DFT results

## orthorhombic P4 Sr3 Y2 (Immm)
DFT-r2SCAN results
net magnetization: 0.0 Bohr magnetons per atom

## tetragonal As4 Cr1 V3 Zr4(001) surface (P4/mmm)
DFT-r2SCAN results
surface energy γ: 1.7 J m⁻²

## tetragonal In1 Ni4 Pd11 (I4/mmm)
DFT-r2SCAN results
K$_{0}$: 179 GPa

## orthorhombic Cl5 Fe1 W1 (Ama2)
r2SCAN+U+rVV10 results
maximum local magnetic moment: 3.49 μ_B
saturation magnetization: 0.00 T
energy gain of the FM state over the most stable alternative spin configuration: -137 meV per magnetic atom

## Sr2RhO5 (P21/c)
DFT-r2SCAN results
atomic volume: 13 Å^3/atom

## trigonal antimony telluride iodide (SbTeI) (P3m1)
r2SCAN+rVV10 results
atomic volume: 36 Å^3/atom
experiment: SbTeI (C2/m): volume 34.63 Å³/atom (diffraction)

## orthorhombic Bi2 Cs2 In1 Na1 (Ibam)
DFT-r2SCAN results
ρ: 5.43 g/cm3
energy relative to competing phases: -49 meV per atom
cohesive energy per atom: 2.14 eV per atom

## tetragonal Ca1 N1 Pm2 Tl1(001) surface (P4/mmm)
r2SCAN+rVV10 results
surface energy γ: 1.2 J m⁻²

## monoclinic B1 Co1 Mn1 O5 (P2$_{1}$/c)
r2SCAN+U results
ρ: 4.99 g/cm3
energy relative to competing phases: 37 meV per atom

## KScIn2F6 (Fm-3m)
DFT-r2SCAN results
net magnetization: 0.0 Bohr magnetons per atom

## monoclinic Al2 Cd4 Li5 S12 V1 (P2)
DFT-HSE06 results
calculated band gap: 1.7 eV

## tetragonal F7 Fe1 Ge1 (P4$_{2}$/mmc)
r2SCAN+U+rVV10 results
ΔE$_{f}$: -2.4 eV per atom